DFT results

Formula	Space group	experimental value	Functional	Result
BeCdTe₂	Pna2₁, no. 33	-	HSE06	calculated least direct gap 2.73 eV; calculated band gap with spin-orbit coupling 2.41 eV; calculated least direct gap with spin-orbit coupling 2.41 eV
NpInCsBr₆	P312, no. 149	-	HSE06	calculated least direct gap 1.89 eV
AlGa₂N₃	Imm2, no. 44	AlGa2N3 (alloy, P63mc): band gap = 4.09 eV (film, photoluminescence peak)	HSE06	calculated least direct gap 3.77 eV; calculated band gap with spin-orbit coupling 3.77 eV
LaAgOS	Pcca	-	r2SCAN	calculated least direct gap 2.87 eV
HgRb₆Se₄	P6₃mc, no. 186	-	HSE06	calculated least direct gap 2.19 eV; calculated band gap with spin-orbit coupling 2.10 eV; calculated least direct gap with spin-orbit coupling 2.10 eV
Mg2GeTe4	Pnma	-	HSE06	calculated least direct gap 1.24 eV; calculated band gap with spin-orbit coupling 0.90 eV; calculated least direct gap with spin-orbit coupling 1.02 eV
FeTi₃Sn₂P₆O₂₄	P1, no. 1	-	HSE06	calculated least direct gap 1.65 eV; calculated band gap with spin-orbit coupling 1.65 eV
HfCa₂S₄	Pbam, no. 55	-	HSE06	calculated least direct gap 2.35 eV; calculated band gap with spin-orbit coupling 2.34 eV; calculated least direct gap with spin-orbit coupling 2.34 eV